zinc-blende GaN (F-43m), -1.6% isotropic strain within the (001) plane; Stillinger-Weber (force field); ΔE vs. the undeformed cell 6.117 meV atom⁻¹; average in-plane normal stress (+ tensile, − compressive) -5.401 GPa
tetragonal SrMgAgSn2 (I-4m2), under uniaxial strain of +1.5% in the [001] direction; DFT (r2SCAN) (remark: without LO-TO splitting); top zone-centre optical mode 232 cm-1
tetragonal BeCdSi2As4 (I-4); TPSSh; calculated VBM–CBM gap 1.75 eV
hexagonal YVB4 (P6/mmm); DFT (PBEsol); lowest optical phonon frequency at Γ (imaginary shown as negative) 220.0 cm-1; phonon contribution to the basal-plane electrical resistivity at 300 K 8.455 uOhm cm; e-ph resistivity at 300 K (I ∥ c) 20.08 uOhm cm; EPC constant λ 0.203; average distance an electron travels between collisions at 300 K 18.03 nm
Ba2Fe2OSe2F2 (I4/mmm); DFT (r2SCAN) (remark: without LO-TO splitting); top zone-centre optical mode 374 cm-1
c-BN, under uniaxial strain of -1.2% in the [001] direction; non-SCC DFTB (tight binding); V/N 6.3 Å³ per atom; vs expt.: unstrained BN (F-43m): volume = 5.91 Å³/atom (diffraction)
antiperovskite Ca3PbO (Pm-3m); MACE-MPA-0 (machine-learned potential); V/N 23.6 Å³ per atom; vs expt.: volume = 22.77 Å³/atom (diffraction)
hexagonal MgCN2 (P6_3/mmc); DFT (r2SCAN); V/N 10.8 Å³ per atom
rhombohedral Ca3Sc4O9 (R-3); EV93 (remark: doubtful); electron band mass 1.48 mₑ
orthorhombic In3P2As (Imm2); DFT (PBEsol) (remark: without LO-TO splitting); top zone-centre optical mode 322 cm-1
cubic TiV2Mo (Fm-3m); BEEF-vdW; electronic density of states near the Fermi level (within about 0.2 eV) 1.832 states/eV per atom; average band velocity magnitude at E_F 3.441 10⁵ m/s
monoclinic Zn2Ga2Sn2Sb5As (C2); HSEsol+SOC; V/N 28.8 Å³ per atom
HfSe2 (Pnma); hybrid DFT (HSE06); lowest optical phonon frequency at Γ (imaginary shown as negative) 27.07 cm-1
orthorhombic Rb4AuBr3 (Cmmm); DFT (PBEsol); V/N 40.3 Å³ per atom
trigonal Zr3S2Se4 (P3m1); rVV10; elastic constant C13 11.72 GPa; elastic constant C33 43.57 GPa; elastic constant C44 10.57 GPa; Poisson's ratio from the Hill-averaged bulk and shear moduli 0.242
rhombohedral Pb5SiC2 (R3m); SG4; enthalpy of formation 0.98 eV/atom